DFT results

* Ti₇NbN₈ in #225: r2SCAN+rVV10 volume per atom 10 Å^3/atom
* lead iodide in #164: HSE06+D3 volume per atom 40 Å^3/atom; vs experiment: volume 41.79 Å³/atom (diffraction)
* ScRhO₃ in #62: r2SCAN net magnetization 0.0 Bohr magnetons per atom
* Zn₂SiTe₄ in #121: r2SCAN elastic shear modulus 20 GPa, Young's modulus E 50 GPa
* Rb6AlSb3 in P21/m: HSE06 calculated band gap E_g 0.9 eV
* Na2CN2 in C2/m: r2SCAN net magnetization 0.0 Bohr magnetons per atom
* BaPd₂Sb₂ in #139: r2SCAN volume per atom 25 Å^3/atom
* HfTi₂P in #86, (110) face: r2SCAN ΔE_ads of undissociated NH₃ at the r²SCAN level -1.09 eV
* Ti₃C₂N in #71: PBEsol mass density 5.19 g/cm^3, formation energy ΔE_cp relative to the most competing phases -5 meV per atom, total density of states (TDOS) at E_F 0.27 per eV per atom
* Zn₃Ni₃₆FeO₄₀ in #2: HSE06 mass density 6.80 g/cm^3, formation energy ΔE_cp relative to the most competing phases 15 meV per atom
* SrY₂F₈ in #12: r2SCAN elastic shear modulus 27 GPa, Young's modulus E 73 GPa
* TmAuW₂O₈ in #13: HSE06 (remark: 4f moments left out) net magnetization 0.0 Bohr magnetons per atom
* Y2MoO6 in C2/c: r2SCAN crystal elongation from the Wulff construction 1.16, flatness of the minimum-surface-energy crystal shape 1.07, fractional area of the dominant set of symmetry-equivalent faces on the Wulff polyhedron 30 %, average surface energy γ_avg of the Wulff particle 0.97 J/m², nanoparticle formation energy (size 5 nm) -3.109 eV atom⁻¹, sphericity of the Wulff shape 0.92
* MgIn₂N₂ in #166: HSE06 calculated minimum vertical gap between the valence and conduction bands 1.13 eV, calculated band-gap energy (incl. SOC) 1.06 eV
* MgMnTe2 in P-3m1: r2SCAN+rVV10 volume per atom 25 Å^3/atom
* RuPt₇ in #225: LDA elastic shear modulus 92 GPa, Young's modulus E 252 GPa
* omega-tungsten diboride: r2SCAN elastic shear modulus 238 GPa, Young's modulus E 578 GPa
* Sc₈C₃OS₄ in #166: r2SCAN+rVV10, for its lowest face surface formation energy per unit area 1.15 J/m², WF 2.94 eV
* MgGa₂GeN₄ in #121: HSE06 with spin-orbit coupling where it matters, over all directions conduction-band effective mass 0.23 m_0
* Co₃Al₂Si in #123: r2SCAN volume per atom 11 Å^3/atom
* Sc4TiN4 in I4/m: r2SCAN heat of formation -1.9 eV atom⁻¹
* AgBi₆S₉ in #12: r2SCAN+rVV10 heat of formation -0.4 eV atom⁻¹
* BaCdPF in P4/nmm: HSE06 calculated band gap E_g 1.9 eV
* chalcopyrite-type CuPN₂: r2SCANh volume per atom 10 Å^3/atom